Calculated properties

Calculations on the Zn_Ir (q = 0) defect in Zn₂IrMgO₆ (space group R3) (supercell of 40 atoms) with DFT (r2SCAN) yield a mean radial shift ⟨Δr⟩ of the defect's first neighbours (negative if inward) of 0.121 Å and a maximum host-atom displacement of 0.335 Å.
With hybrid DFT (HSE06), we obtain for a neutral H interstitial in Sr3PdGa3 (space group P-1) (28-atom cell, from the pure elements) (remark: doubtful: it includes the strain energy of another functional's geometry) a formation energy E_f of -0.31 eV.
With DFT (LDA), we obtain for Ga substituting for Pt in PtSSe (space group P-3m1) (1 in 8) (remark: doubtful: it includes the strain energy of another functional's geometry) a ΔE_sub of -0.43 eV.
With DFT (r2SCAN), we obtain for TiScGe₄(010) surface (space group Amm2) (thickness t = 9.3 Å) (remark: doubtful: the cell's symmetry or starting geometry may have kept it from a lower structure) a surface energy per unit area of 1.58 J m⁻².
Calculations on BaSrSb2H2 (space group P1) with DFT-PBEsol yield a density of electronic states g(E) within roughly 0.4 eV on either side of the Fermi level of 0.109 states/eV per atom and an excess enthalpy over a mechanical mixture of P1 BaSbH and P1 SrSbH of 0.008 meV/atom.
With DFT (LDA), we obtain for L12 Ni₃Ge(111) surface (space group Pm3̄m) (thickness t = 4.1 Å) a density of electronic states g(E) within roughly 0.2 eV on either side of the Fermi level of 1.487 states/eV per atom.
With hybrid DFT (HSE06), we obtain for the Ca_Sr defect (9-fold site) in Cu₂Sr₃O₇ (space group I4/mmm) (1 out of 12) a ΔE_sub of 0.00 eV.
Calculations on the Pb_Al defect in chalcopyrite AlAgS₂ (1 out of 8) with HLE17 yield a net spin magnetisation per cell of 1.01 Bohr magnetons and a maximum local spin moment of 0.143 Bohr magnetons.
Calculations on the Re_Al (q = 0) defect (site 5 of 6) in Al₁₁Re₄ (space group P1̄) (supercell size: 30 atoms, chemical potential limit: Re-rich) with DFT-PBEsol yield a formation energy E_f of 1.41 eV.
With hybrid DFT (HSE06), we obtain for CrCsTe₂(112̄0) surface (space group R3̄m) (thickness t = 6.2 Å) a computed E_gap of 0.00 eV.
Calculations on GaZn₂Co₂(100) surface (space group P4/mbm) (thickness t = 5.9 Å) with HISS (remark: doubtful: it includes the strain energy of another functional's geometry) yield a surface energy per unit area of 0.21 J m⁻².
Calculations on B₃InSb₃As (space group Pmm2) with optPBE-vdW yield a cell volume per atom of 21.2 A^3/atom.
With HISS, we obtain for HfZr5In6 (space group Immm) a density of electronic states g(E) within roughly 0.4 eV on either side of the Fermi level of 0.463 states/eV per atom.
With DFT (r2SCAN), we obtain for Fe8Pt7Sb (space group C2/m) (far pair) a minimum Sb–Sb separation of 4.717 Å.
Calculations on AuPdLaGe₂ (space group P4/nmm) with DFT-PBEsol (remark: without LO-TO splitting) yield an ω_max(Γ) of 236 cm^-1.
Calculations on the V_Se (q = 0) defect (next to 1 Ga and 3 Zn) in GaZn₂CuSe₄ (space group R3m) (supercell of 32 atoms) with DFT-PBEsol yield a mean radial shift ⟨Δr⟩ of the defect's first neighbours (negative if inward) of -0.512 Å and a maximum host-atom displacement of 1.398 Å.
With rVV10, we obtain for Ag2MoBr6 (space group R-3) a net magnetization of 0.22 μB per atom.
Calculations on the (010) surface of Bi3AsSe2 (space group C2/c) (6.9 Å film) with hybrid DFT (HSE06) (remark: doubtful) yield a density of electronic states g(E) within roughly 0.2 eV on either side of the Fermi level of 0.306 states/eV per atom.
With hybrid DFT (HSE06), we obtain for a (100) thin film of Hg₅Mn₂ (around 10 angstroms thick, outermost mercury swapped out for gold) a density of electronic states g(E) within roughly 0.2 eV on either side of the Fermi level of 0.377 states/eV per atom, a spin polarisation near the Fermi level of -24.71 % and a maximum local spin moment of 4.453 Bohr magnetons.
With SevenNet-0 (machine-learned potential), we obtain for Pb₃S₂Se(010) surface (space group Immm) (thickness t = 12.0 Å) a surface energy per unit area of 0.11 J m⁻².
As measured, HfPbO3 (perovskite, Pbam) has a band gap of 3.4 eV (optical measurement). With hybrid DFT (HSE06), we obtain for HfPbO₃ (space group Ima2) a computed width of the largest electronic gap close to EF of 3.087 eV and a computed energy gap between occupied and unoccupied states of 3.087 eV.
Calculations on PbK₂SSe(010) surface (space group P2₁/m) (thickness t = 4.3 Å) with MVS yield an ionization potential of 4.34 eV.
Calculations on the Hfᵢ (q = 0) defect in GaHf₃C (space group Cmcm) (supercell of 30 atoms) with hybrid DFT (HSE06) yield a density of electronic states g(E) within roughly 0.4 eV on either side of the Fermi level of 0.391 states/eV per atom.
Calculations on Ru₃W(100) surface (space group I4/mmm) (thickness t = 5.7 Å) with DFT (r2SCAN) yield a surface energy per unit area of 3.39 J m⁻².
Calculations on Sc2Hf3Zr3N8 (space group Fmmm) with N12 yield a cell volume per atom of 11.3 A^3/atom.
With B1WC, we obtain for beta-HCoO₂ a computed width of the largest electronic gap close to EF of 3.235 eV and a computed energy gap between occupied and unoccupied states of 3.235 eV.
Calculations on WTa(100) surface (space group P1̄) (thickness t = 10.5 Å) with DFT (LDA) yield a density of electronic states g(E) within roughly 0.2 eV on either side of the Fermi level of 0.937 states/eV per atom.
With hybrid DFT (HSE06), we obtain for the P_C defect (next to 3 Hf, 2 Nb and 1 Ta) in NbTa₂Hf₃C₆ (space group P1̄) (1 out of 12) a ΔE_sub of 1.42 eV.
With DFT-PBEsol, we obtain for CuSbS2 (space group C2/c) a shortest interatomic distance d_min of 2.280 Å.
With GAM, we obtain for the V_Sn (q = 0) defect (site 1 of 3) in SnCdO₂ (space group P1) (vs. pure elements, 24 atoms/cell) (remark: doubtful: it includes the strain energy of another functional's geometry) a formation energy E_f of 5.00 eV.
With DFT (r2SCAN), we obtain for the Hᵢ (q = 0) defect in InCu₄Pd (space group F4̄3m) (supercell of 24 atoms) a maximum host-atom displacement of 0.178 Å.
With DFT (r2SCAN), we obtain for RuO₃(112̄0) surface (space group P6₃22) (thickness t = 11.8 Å) a density of electronic states g(E) within roughly 0.2 eV on either side of the Fermi level of 0.451 states/eV per atom.